LuScGaAlO6 in Cm by GGA-PBE => volume 11.4 Å³/atom
monoclinic SeTeZn₂ in P2, under biaxial strain of +2.4% in the (100) plane by Stillinger-Weber (force field) (remark: doubtful: it relaxed to a cell whose proportions differ from the given one's by over 8%) => volume 24.5 Å³/atom
rhombohedral CGe₃Si in R3m by GFN1-xTB (tight binding) => volume 19.4 Å³/atom
orthorhombic Bi₂Co₃In₂Pd₃ in Pmm2, under biaxial strain of -1% in the (010) plane by PET-OMat-S (machine-learned potential) => volume 18.4 Å³/atom
HfZrTi2S8 in Pmm2 by GGA-PBEsol => volume 18.1 Å³/atom
tetragonal HfS₈Sn₃ in P4̄m2 by PBE+D3(BJ) => volume 22.1 Å³/atom
orthorhombic FeGe₂K₂O₆ in C222₁ by PBE+U => volume 16.8 Å³/atom
CsCl-type nickel monoaluminide by GGA-PBEsol => volume 11.8 Å³/atom; vs experimental value: volume = 11.96 Å³/atom (diffraction)
WReS4 in P-6m2 by PBE+D3(BJ) => volume 17.2 Å³/atom
rhombohedral CN₃Zr₆ in R3, uniaxial strain ∥ [0001]: +2.25% by PET-MAD-S 1.6 (machine-learned potential) => volume 14.9 Å³/atom
orthorhombic CoIrRuTa in Pmmm, under biaxial strain of -0.5% in the (100) plane by GGA-PBEsol => volume 13.5 Å³/atom
low-temperature phase MnBi in P63/mmc by GGA-PBEsol => volume 21.7 Å³/atom; vs experimental value: volume = 24.50 Å³/atom (diffraction)
CsCl-type LiAu in Pm-3m by GGA-PBEsol => volume 14.3 Å³/atom
hexagonal MoN₂W in P6̄m2, under biaxial strain of +2.4% in the (0001) plane by PET-OMat-S (machine-learned potential) => volume 10.5 Å³/atom
orthorhombic HfN₄Ti₂Zr in Pmmm, under biaxial strain of +1.2% in the (100) plane by GGA-PBEsol => volume 10.8 Å³/atom
Pb2BiTaO6 in Amm2 by GGA-PBEsol => volume 16.6 Å³/atom